[r2SCAN] Hg(SeH)Br (space group Cm): r2SCAN Eg w/o SOC = 1.50 eV
[r2SCAN] RbNb2PS10 (space group Pc): r2SCAN Eg w/o SOC = 1.78 eV
[r2SCAN] Cs5Ga3Se7 (cesium gallium selenide) (space group C2/m): r2SCAN Eg w/o SOC = 2.64 eV
[r2SCAN] AcPdBr (actinium palladium bromide) (space group P-3m1): r2SCAN Eg w/o SOC = 0.71 eV
[r2SCAN] PtSO4 (space group I222): r2SCAN Eg w/o SOC = 2.06 eV
[r2SCAN] Ag3AuO2 (silver gold oxide) (space group R-3m): r2SCAN Eg w/o SOC = 0.67 eV
[r2SCAN] C13H16N2O3 (space group P-1): r2SCAN Eg w/o SOC = 3.27 eV
[r2SCAN] LuPO4 (space group I41/a): r2SCAN Eg w/o SOC = 6.56 eV [expt.: LuPO4 (I41/amd): optical gap = 8.6 eV (host exciton creation energy)]